According to DFT (PBEsol), GaCr4 [I4/m, No. 87] has a density of electronic states g(E) within roughly 0.2 eV on either side of the Fermi level of 0.970 states/eV per atom.
At the optPBE-vdW level, FeBi2PbO6 [R3] (R3 order with 100% unlike pairs) shows a calculated VBM–CBM gap of 0.20 eV.
At the HSE06 hybrid DFT level, NbHf2AlO8 [I-4m2, No. 119] (-0.8% biaxial strain parallel to (001)) shows a perpendicular strain ε⊥ along the (001) normal of 0.570 %.
According to SevenNet-0 (machine-learned potential), Hg2PbSeTe2 [P3m1, No. 156] has a formation energy from the elements of -0.23 eV/atom.
According to SevenNet-l3i5 (machine-learned potential), IrAgCs2Cl6 [Fm-3m, No. 225] has a lowest zone-center optical phonon frequency (negative if imaginary) of 32.14 cm-1.
According to HSE06 hybrid DFT, WSSe [Pm] has a calculated VBM–CBM gap of 1.41 eV. As measured, WSSe (P3m1) has an optical gap of 1.9 eV (film, 1 layer, 0 K, photoluminescence).
According to r2SCAN meta-GGA, Bi3FeO7 [C2221, No. 20] (remark: not the ground state) has a density of electronic states g(E) within roughly 0.4 eV on either side of the Fermi level of 0.261 states/eV per atom, an electron spin polarization in an energy window around EF of 33.61 % and a maximum spin magnetic moment on a single atom of 2.992 Bohr magnetons.
According to SCAN+rVV10, Sn4Te3SeH4I4 [R3m, No. 160] has a mh* (harmonic average over directions) of 0.815 m_0.
According to r2SCAN meta-GGA, AgSc5S8 [F-43m, No. 216] has a cell volume per atom of 22.1 Å^3/atom.
According to SevenNet-l3i5+D3(BJ) (machine-learned potential), COSe [R3m, No. 160] (using the COS cell parameters) has a shear modulus (VRH average) of 5.19 GPa, a Hill-averaged Young's modulus of 13.40 GPa, an elastic stiffness coefficient c11 of 21.09 GPa, an elastic stiffness coefficient c12 of 8.80 GPa, an elastic stiffness coefficient c13 of -0.50 GPa and an elastic stiffness coefficient c33 of 39.27 GPa.
At the PET-OMAD-S (machine-learned potential) level, TiCu2CaS4 [I222, No. 23] (at 3 GPa) shows a cell volume per atom of 17.8 Å^3/atom.
According to DFT-LDA, GaAlPAs [Pmm2] (at 1.5 GPa) has a cell volume per atom of 20.9 Å^3/atom.
At the PBEsol+D3(BJ) level, ordered AuGaS1.5Te0.5 [C2, No. 5] shows a formation energy from the elements of -0.34 eV/atom.
At the DFT-LDA level, iron palladium [R-3m, No. 166] shows a density of electronic states g(E) within roughly 0.2 eV on either side of the Fermi level of 0.801 states/eV per atom, an average vF of 4.044 10⁵ m/s, an electron spin polarization in an energy window around EF of -60.14 %, a maximum spin magnetic moment on a single atom of 2.702 Bohr magnetons, a MCA energy (positive for easy-axis anisotropy) of 0.038 meV per atom and a magnetocrystalline anisotropy constant K (K > 0 for an easy axis) of 0.478 MJ/m³. In experiments on FePd (CuAu type, P4/mmm), the ordered moment is 2.9 μB (for Fe, ordered state). In experiments on FePd (L1_0), the magnetic anisotropy constant is 1.8 MJ/m³ (298 K, uniaxial constant Ku).
According to PBEsol+DMFT, Ni2Co3 [P4/mmm, No. 123] has a largest paramagnetic-state d-shell local moment at long times of 1.036 Bohr magnetons, a largest instantaneous d-shell moment m_inst of 1.674 Bohr magnetons and a ratio of the quasiparticle effective mass to the band mass of 2.379.
At the r2SCAN+D3(BJ) level, InSbSeTe2 [R-3m] (R-3m order with 0% unlike pairs) shows a cell volume per atom of 29.9 Å^3/atom.
At the HSE06 hybrid DFT level, Ag2SbOF5 [Imm2] (remark: doubtful: two programs disagree under PBEsol) shows a cell parameter a of 6.703 angstrom and a length of lattice vector c of 6.834 angstrom.
According to HSE06 hybrid DFT, NiPdRb2H6 [P-3m1, No. 164] (using the K2PdNiH6 cell parameters) has a calculated minimum vertical band gap of 0.777 eV, a shear modulus (VRH average) of 13.88 GPa, a Hill-averaged Young's modulus of 36.96 GPa, an elastic stiffness coefficient c11 of 49.42 GPa, an elastic stiffness coefficient c12 of 24.16 GPa and an elastic stiffness coefficient c13 of 13.52 GPa.
At the SevenNet-0 (machine-learned potential) level, Co2RhZnC [P4/mmm, No. 123] shows a B0 of 203 GPa.
At the DFT (PBEsol) level, Ga3Al2P4As [R3m] (+0.5% biaxial strain in the (0001) plane) shows a conduction-band effective mass of 0.35 m_0.
According to PET-OMAD-S (machine-learned potential), Ti6C3N [C2] has a formation energy from the elements of -1.07 eV/atom.
According to LDA (VWN), InAu5Co4 [P4/mmm, No. 123] has a density of electronic states g(E) within roughly 0.2 eV on either side of the Fermi level of 1.221 states/eV per atom, an electron spin polarization in an energy window around EF of -71.55 % and a maximum spin magnetic moment on a single atom of 1.643 Bohr magnetons.
According to vdW-DF-C09, KLiCrO4 [I-4] (-1% biaxial strain in the (001) plane) (remark: doubtful) has a conduction-band effective mass of 5.16 m_0.
According to PET-OMat-S (machine-learned potential), CoYF6 [R-3, No. 148] (remark: without LO-TO splitting) has a highest Γ-point phonon frequency of 568 cm-1.